DFT results

Compound & Symmetry & System & expt. & Method & Remark & Result \\
\hline
HfTiN2 & P4/nmm & (100) surface, 6.3 Å film & - & PBE & - & computed band gap 0.0 eV \\
HfZrO₄ (hafnium zirconate) & I4₁/a & (110) face, t_film = 7.1 Å & - & RPBE & - & ionization energy 5.6 eV \\
GaAlAsP & I2₁2₁2₁ & - & - & HSE06 & - & computed widest gap near the Fermi level 2.111 eV; computed gap between filled and empty levels 2.111 eV \\
tungsten molybdenum selenide (WMoSe₄) & Pmma & sheet, thickness 1 layer & - & LDA & - & electron affinity 3.9 eV \\
Hf6ZrTiN8 & Cm & - & - & optB88-vdW & - & density of states within about 0.4 eV of the Fermi level 0.280 states/eV per atom \\
TiN (titanium(III) nitride) & - & (110) face, t_film = 9.0 Å & - & PBE & - & mean distance to the nearest neighbour 2.048 Å; distance between the film's outermost nuclei 7.438 Å; shortest distance between two atoms 1.991 Å \\
Sc₃BiO₄Se₂ & Amm2 & - & - & PBEsol & - & formation energy -2.4 eV/atom \\
titanium tantalum carbide (TiTaC₂) & P4/mmm & (110) face, t_film = 6.6 Å & - & r2SCAN & - & density of states within about 0.2 eV of the Fermi level 0.265 states/eV per atom \\
Al₆GaBAs₈ & P3m1 & - & - & PBE & doubtful: the gap is so narrow that the bands may be crossed or inverted & computed band gap 0.1 eV \\
TiWMoC2 & R3m & neutral H interstitial, 35-atom cell & - & SCAN & - & density of states within about 0.4 eV of the Fermi level 0.545 states/eV per atom \\
niobium tungsten selenide (NbWSe₄) & P3̄m1 & Mo_W defect, 1/6 substitution & - & GFN1-xTB (tight binding) & - & density of states within about 0.4 eV of the Fermi level 0.542 states/eV per atom \\
NaCaHSiO₄ & P2₁ & Mg_Na defect, 1/4 substitution & - & PBEsol & - & lattice constant a 5.445 Å; lattice constant b 6.993 Å; lattice constant c 5.461 Å; mean distance from the doped site to its 6 nearest neighbours 2.301 Å; change in volume per atom 0.534 % \\
aluminum indium gallium oxide (AlInGa₂O₆) & R3 & - & - & PBE & - & hole mass (harmonic mean over directions) 1.669 m_e; shear modulus (Hill average) 85.84 GPa; Young's modulus (Hill average) 222.9 GPa; elastic constant C11 341.4 GPa; elastic constant C12 149.0 GPa; elastic constant C13 100.4 GPa \\
Ba₃Pd₆P₃SbAs₂ & Cm & - & - & LAK & doubtful: it includes the strain energy of another functional's geometry & formation energy -0.7 eV/atom \\
LiBaBi intermetallic & P6̄2m & (101̄0) face, t_film = 21.8 Å & - & PBE & - & mean distance to the nearest neighbour 3.270 Å; distance between the film's outermost nuclei 20.66 Å; shortest distance between two atoms 3.094 Å \\
4H-germanium & - & Va_Ge× defect (site 1 of 2), 32-atom cell, chemical potentials of the pure elements & - & PET-OMat-S (machine-learned potential) & - & formation energy 2.4 eV \\
orthorhombic tridymite (silicon(IV) oxide) & C222₁ & (110) face, t_film = 13.1 Å & bulk SiO2 (α-quartz, P3121): band gap = 8.9 eV & PBEsol & - & computed band gap 1.5 eV \\
Mo₄SeS₃Te₄ & - & Ta_Mo defect (next to 2 S, 1 Se and 3 Te) in a sheet, 1/16 substitution & - & PET-OMat-S (machine-learned potential) & - & substitution energy -0.5 eV \\
copper hafnium antimonide (CuHf₂Sb₃) & P4̄m2 & - & a = 3.922, c = 8.595 Å (diffraction) & PBE & - & lattice constant a 3.919 Å; lattice constant c 8.575 Å \\
Ag₅Cl₃IBr & Imm2 & - & - & PBE & doubtful: it includes the strain energy of another functional's geometry & energy of mixing from Ag5Cl3I2 and Ag5Cl3Br2 in the Immm structure 1.256 meV/atom \\
hafnium molybdenum nitride (HfMoN₂) & P6̄m2 & (112̄0) face, t_film = 4.4 Å & - & PBE & doubtful: the gap is so narrow that the bands may be crossed or inverted & computed smallest direct gap 0.257 eV \\
SnGeSi & P3m1 & Al_Ge defect (next to 3 Ge and 1 Si), 1/12 substitution & - & PBE & doubtful & net spin moment of the cell 0.213 μB; largest spin moment on one atom 0.007 μB \\
VSiC₂ & R3m & - & - & PBEsol & - & lowest optical phonon at the zone centre (negative if imaginary) 167.2 cm⁻¹ \\
tantalum tin selenide (TaSnSe₄) & P2/m & sheet, 2 ML & - & optB88-vdW & - & work function 5.6 eV \\
GaNb4Se8 & F-43m & - & - & LDA & doubtful: it includes the strain energy of another functional's geometry & formation energy -0.9 eV/atom \\
wurtzite carborundum & - & C_Si× defect, supercell of 36 atoms & undoped SiC (2H, P63mc): band gap = 3.2 eV & HSEsol & - & computed widest gap near the Fermi level 3.081 eV; computed gap between filled and empty levels 3.081 eV \\
Pd₁₂Zr₂GeSi₃ & P6̄ & - & - & PBE & - & formation energy -0.6 eV/atom \\
tantalum hafnium silicide (Ta₂HfSi₆) & C222 & - & - & PBEsol & - & lattice constant a 4.820 Å; lattice constant b 8.297 Å; lattice constant c 6.638 Å; density 8.868 g/cm³; mean distance to the nearest neighbour 2.587 Å; shortest distance between two atoms 2.560 Å \\
TiMoFe₂ intermetallic & P4/mmm & (110) face, t_film = 4.2 Å & - & PBE & - & work function 4.4 eV \\
tungsten molybdenum oxide (WMoO₆) & Pmm2 & - & - & PET-MAD-S 1.6 (machine-learned potential) & - & volume 14 Å³/atom \\
MoRu₃ intermetallic & P6₃/mmc & vanadium replacing Mo, 25% V-doped & - & PBEsol & - & density of states within about 0.4 eV of the Fermi level 1.012 states/eV per atom \\
Ge₃Si₃N₈ & P6̄ & In_Si defect, 1/6 substitution & - & HSE06+D3(BJ) & - & computed widest gap near the Fermi level 3.518 eV; computed gap between filled and empty levels 0.000 eV; largest spin moment on one atom 0.198 μB \\